Simulation summary

Formula; Symmetry; System; experiment; Functional; Remark; Highest zone-center phonon frequency [cm-1]
Mo2SSeTe2; R3m; +2.4% biaxial strain in the (0001) plane, other dimensions held; -; rVV10; without LO-TO splitting; 370
In4GaP2Sb3; R3m, #160; +1% biaxial strain in the (0001) plane; -; DFT (PBEsol); without LO-TO splitting; 328
ZnSeF; C2, #5; +0.8% biaxial strain in the (001) plane; -; r2SCAN meta-GGA; without LO-TO splitting; 503
In3Al2P3Sb2; R3m, #160; +1.5% shear strain between [11-20] and [0001]; -; SevenNet-0 (machine-learned potential); without LO-TO splitting; 399
HfTi2O6; P-31m; -; -; r2SCAN meta-GGA; without LO-TO splitting; 770
BaPdZn2Si; I4mm, #107; -; -; DFT (PBEsol); without LO-TO splitting; 285
Ti4WRu3; P4/mmm, #123; -; -; r2SCAN meta-GGA; without LO-TO splitting; 370
SiS2; P3_221, #154; -; SiS2 (bulk chain structure of edge-sharing tetrahedra, Ibam): highest zone-centre phonon = 630 cm⁻¹ (Raman); r2SCAN meta-GGA; without LO-TO splitting; 544
WPd3; I4/mmm, #139; at 5 GPa; -; r2SCAN meta-GGA; without LO-TO splitting; 236
YPt2Cu; P4/mmm, #123; on the lattice of YPt2Pd; -; r2SCAN meta-GGA; without LO-TO splitting; 198
TiCo3Ga4; P4/mmm, #123; on the lattice of MnCo3Ga4; -; DFT (PBEsol); without LO-TO splitting; 295
Nb6Mo; C2/m, #12; -; -; GFN1-xTB (tight binding); without LO-TO splitting; 172
Cs2TlVSe4; I-42m; -2.25% uniaxial strain along [110]; -; r2SCAN meta-GGA; without LO-TO splitting; 380
LiFeBr4; I-4, #82; -; -; DFT (PBEsol); without LO-TO splitting; 304
ordered Ba0.5Ca0.5As; P-6m2, #187; +2% uniaxial strain along [1-100]; -; r2SCAN meta-GGA; without LO-TO splitting; 228
ordered Sr0.5Ca0.5O; I4_1/amd, #141; -; -; SOGGA11; without LO-TO splitting; 335
Sr2Au; Pnnm; +2.4% biaxial strain in the (010) plane; -; r2SCAN meta-GGA; without LO-TO splitting; 129
ordered HgS0.25Se0.75; R3m, #160; -; -; r2SCAN meta-GGA; without LO-TO splitting; 245
AsCl2Br; P1, #1; -; -; HSE06+D3; without LO-TO splitting; 388
Sr3CoO6; C2/m, #12; -; -; DFT (PBEsol); without LO-TO splitting; 669
Sc2YGaN4; C2/m, #12; -; -; HSE06 hybrid DFT; without LO-TO splitting; 659
Ba2ScAgO4; P4/mmm, #123; -; -; r2SCAN+D3(BJ)-ATM; without LO-TO splitting; 617
FeAuF6; R-3, #148; -; -; DFT (PBEsol); without LO-TO splitting; 504
PbSiS2Se2; C2; -; -; r2SCAN meta-GGA; without LO-TO splitting; 535
Ca2MgPd2; Immm; +2.4% biaxial strain in the (001) plane, other dimensions held; -; r2SCAN meta-GGA; without LO-TO splitting; 246
AuBiTe2; R-3m, #166; -; -; r2SCAN meta-GGA; without LO-TO splitting; 122
Ti2Mo2S5Te3; P3m1, #156; +2.25% uniaxial strain along [1-100], other dimensions held; -; r2SCAN+D3(BJ); without LO-TO splitting; 426
Li3NbO4; I4/mmm, #139; -; -; DFT (PBEsol); without LO-TO splitting; 685
SrPt2Hg3; P6/mmm, #191; +3.38% shear strain between [0001] and [11-20]; -; r2SCAN meta-GGA; without LO-TO splitting; 170
ordered Ta0.5Nb0.5Pd; P4mm, #99; -; -; HSE06 hybrid DFT; without LO-TO splitting; 228
K3Ta2BiO9; P-3m1; +1.5% biaxial strain in the (0001) plane; -; HSE06 hybrid DFT; without LO-TO splitting; 869
Ga2Te5; I4/m, #87; -; -; MACE-MPA-0 (machine-learned potential); without LO-TO splitting; 205